Computed values

According to r2SCAN+rVV10, monoclinic Tl2CdO2Cl4 (C2/m) has an E_f of -1.05 eV/atom.

At the DFT-r2SCAN level, the (110) surface of IrZn (Pm-3m) shows a surface energy of 2.02 J/m^2.

According to DFT-PBE, the (001) surface of Sr2Pt2Cd (Immm) has a surface energy of 0.64 J/m^2.

According to DFT-r2SCAN, tetragonal Zr3PbH5 (P4/nmm) has a density of 7.18 g/cm^3, a formation energy with respect to competing phases of 42 meV/atom, an atomisation energy per atom of 4.03 eV/atom and an electronic density of states at the Fermi level N(EF) of 0.26 per eV per atom.

According to DFT-HSE06, orthorhombic Ag2HgOBr2 (Cmc21) has a computed direct band gap of 2.06 eV.

According to DFT-r2SCAN, the (100) surface of AcPt2Pb2 (P4/nmm) has a surface energy of 0.63 J/m^2.

According to r2SCAN+D4, a (0001)-oriented surface of rhombohedral titanium nitride fluoride (R-3m) has a VBM depth below vacuum of 9.27 eV.

At the rev-vdW-DF2 level, CsRbO (R-3m) shows an E_f of -1.09 eV/atom.

According to DFT-PBE, hexagonal NaPt (P-6m2) has a density of 10.59 g/cm^3, a formation energy with respect to competing phases of 95 meV/atom, an atomisation energy per atom of 3.49 eV/atom and an electronic density of states at the Fermi level N(EF) of 0.36 per eV per atom.

According to VASP (PBEsol), GaAs, doped with 10^19.5 cm⁻³ Ca, grown at 550 °C with anion share 0.8 (remark: in holes, at the solubility limit) has a log₁₀ of the upper limit on doping in cm⁻³ of 16.40.

At the a calculation of Ce³⁺'s light (PBEsol ΔSCF and a learned potential's force constants) level, triclinic Ca2(PF6)2ClF (P-1) shows a linewidth of each of the two Ce(III) emission sub-bands at 300 K of 158 meV.

At the DFT-r2SCAN level, RbYO2 (P63/mmc) shows a computed band gap of 4.39 eV.